DFT results

Q: What does DFT-PBEsol give for Li2AuGe in F-43m (pressurized to 1.5 GPa)?
A: The density of states within about 0.2 eV of the Fermi energy is 0.249 states/eV per atom and the mean Fermi velocity ⟨v_F⟩ is 9.971 10⁵ m/s.

Task: estimate the PET-OMAD-S (machine-learned potential) result for Ga3AlAs4 in Pmm2 (+1% biaxial strain parallel to (100)).
Answer: atomic volume 23 Å^3/atom

Task: estimate the r²SCAN+D3(BJ) result for AuIn2 in Fm-3m.
Answer: density of states within about 0.2 eV of the Fermi energy 0.327 states/eV per atom and mean Fermi velocity ⟨v_F⟩ 12.04 10⁵ m/s

Task: estimate the GFN1-xTB (tight binding) result for tungsten triselenide in P4/ncc (remark: doubtful: it relaxed to a cell whose proportions differ from the given one's by over 8%).
Answer: calculated energy gap 0.4 eV

Q: What does PET-OMAD-S (machine-learned potential) give for Si3GeSn2 in Imm2 (+0.5% biaxial strain parallel to (001))?
A: The atomic volume is 25 Å^3/atom.

Q: What does SevenNet-0 (machine-learned potential) give for CoNi3Ge2Si2 in Pm (-1.2% biaxial strain parallel to (001))?
A: The atomic volume is 13 Å^3/atom.

Task: estimate the DFT-PBE result for Al7CCl12 in R-3 (at 8 GPa).
Answer: density of states within about 0.4 eV of the Fermi energy 0.221 states/eV per atom

Q: What does DFT-PBE give for Li2BiSbO4 in Pmma?
A: The atomic volume is 14 Å^3/atom.

Task: estimate the MACE-MPA-0 (machine-learned potential) result for Sn3Ge4Si3 in Cm.
Answer: G_H 26.52 GPa, Hill Young's modulus E_H 69.35 GPa, Hill-averaged Poisson ratio 0.308, Vickers hardness (empirical model) 4.004 GPa, longitudinal wave speed c_L in a polycrystal 4.493 km/s and polycrystalline shear wave velocity 2.368 km/s

Q: What does DFT (LDA) give for TiTaSnS6 in P3m1 (pressurized to 4 GPa)?
A: The density of states within about 0.2 eV of the Fermi energy is 0.270 states/eV per atom.

Task: estimate the r²SCAN+D3(BJ) result for Mo2S3Te in P3m1 (-3% biaxial strain parallel to (0001)).
Answer: ε_zz (z normal to the (0001) plane) 1.225 %

Task: estimate the DFT-PBE result for YTlGe in Cmcm.
Answer: density 8.289 g/cc, avg. NN distance r_NN 3.019 angstrom, cell length a 4.669 angstrom, lattice parameter b 10.34 angstrom, c lattice constant 6.074 angstrom and average Tl-site bond length (10 nearest neighbors) 3.193 angstrom

Q: What does DFT-r2SCAN give for CaTiCd4Sb4 in P2/m (remark: doubtful)?
A: The density of states within about 0.2 eV of the Fermi energy is 0.119 states/eV per atom.

In experiments on GaN (P63mc), the volume is 11.52 Å³/atom (diffraction).
Task: estimate the LAK result for zinc-blende gallium nitride.
Answer: atomic volume 12 Å^3/atom

Q: What does optB88-vdW give for K2SnGeCl6 in P4/mmm (pressurized to 8 GPa)?
A: The calculated energy gap is 0.0 eV.

Task: estimate the DFT-PBEsol result for In2GaAs3 in I-4m2 (+1.5% biaxial strain parallel to (001)).
Answer: strain-induced change in total energy 2.831 meV per atom and average of the two in-plane principal stresses (tension taken as positive) 1.145 GPa

Q: What does PBE+D3(BJ) give for Ga4TeSeS2 in P3m1 (+1% uniaxial strain along [1-100])?
A: The minimum optical phonon frequency ω_min at the Γ point (imaginary modes negative) is 23.25 cm⁻¹.

Q: What does DFT-PBEsol give for HfZr2N3 in P-3m1 (-3% biaxial strain in the (0001) plane)?
A: The calculated energy gap is 0.0 eV.

Q: What does DFT (LDA) give for In2AsSb in P-4m2?
A: The atomic volume is 30 Å^3/atom.

Q: What does DFT-PBE give for TaNb4P5 in R-3m (pressurized to 12 GPa)?
A: The calculated energy gap is 0.0 eV.

Q: What does DFT-PBE give for NbZrO4 in P-4m2?
A: The cell length a is 3.594 angstrom, the c lattice constant is 5.174 angstrom, the density is 6.165 g/cc, the avg. NN distance r_NN is 2.059 angstrom, the shortest Nb–X distance (X in the first shell) is 2.044 angstrom and the largest Nb–ligand distance in the first coordination shell is 2.044 angstrom.

Task: estimate the vdW-DF2 result for SiSn in P3m1.
Answer: calculated energy gap 0.0 eV

Task: estimate the HSE06@PBE result for a sheet of Mo2Te3S (remark: doubtful).
Answer: ionization energy 4.8 eV

In the lab, RuS2 (Pa-3) shows a density of 6.23 g/cm³ (laurite, calculated from X-ray cell) and a = 5.6 Å (pyrite, 298 K, X-ray diffraction).
Task: estimate the DFT-PBE result for laurite (ruthenium disulfide).
Answer: density 6.098 g/cc, avg. NN distance r_NN 2.262 angstrom, cell length a 5.646 angstrom and average S-site bond length (4 nearest neighbors) 2.326 angstrom

Task: estimate the PET-OMAD-S+D3(BJ) (machine-learned potential) result for CdZn5Se3Te3 in P3m1.
Answer: bulk modulus K 57 GPa

Q: What does GW (G0W0@LDA) give for HfZrS4 in P-3m1 (constrained to the HfTiS4 lattice)?
A: The calculated direct band gap is 2.093 eV.

Q: What does PET-OMat-S (machine-learned potential) give for Mg2Zn2S2SeTe in P1 (-2% biaxial strain parallel to (001))?
A: The strain-induced change in total energy is 5.007 meV per atom and the average of the two in-plane principal stresses (tension taken as positive) is -1.565 GPa.

Q: What does GFN1-xTB (tight binding) give for SnSi11 in R3 (+3% biaxial strain parallel to (0001))?
A: The strain-induced change in total energy is 20.83 meV per atom and the average of the two in-plane principal stresses (tension taken as positive) is 4.626 GPa.

Experimentally, unstrained Na3SbSe4 (I-43m) has a volume of 26.38 Å³/atom (diffraction).
Task: estimate the DFT-PBEsol result for cubic sodium selenoantimonate (+1% biaxial strain parallel to (001)).
Answer: atomic volume 26 Å^3/atom

Task: estimate the PBE+D3(BJ) result for Hf2ZrSSe5 in P3m1 (+1.6% biaxial strain parallel to (0001)).
Answer: minimum optical phonon frequency ω_min at the Γ point (imaginary modes negative) 19.78 cm⁻¹

Q: What does DFT-PBE give for HfZr2GeO8 in P-4m2?
A: The electron effective mass is 0.35 m₀.

Q: What does GFN1-xTB (tight binding) give for TiZr2TaSe8 in C2/m (-1.5% biaxial strain in the (100) plane) (remark: doubtful: it relaxed to a cell whose proportions differ from the given one's by over 8%)?
A: The density of states within about 0.4 eV of the Fermi energy is 0.694 states/eV per atom, the strain-induced change in total energy is 2.842 meV per atom and the average of the two in-plane principal stresses (tension taken as positive) is -1.566 GPa.